Simulation summary

| crystal | space group | case | functional | calculated widest gap near the Fermi level [eV] | calculated gap between filled and empty levels [eV] | experiment |
|---|---|---|---|---|---|---|
| orthorhombic Ag2GeS3 | Cmc21 | - | HSE06 | 1.655 | 1.655 | band gap 1.98 eV (optical absorption edge) |
| trigonal CuScSe2 | P3m1 | Ni_Cu defect, 1/9 substitution | HSE06 | 1.341 | 0.000 | - |
| Zn5S2SeTe2 | Cm | neutral Se interstitial, 30-atom cell | SCAN0 | 2.991 | 2.991 | - |
| rhombohedral C7Si4Ti3 | R3m | - | PBEsol | 0.831 | 0.831 | - |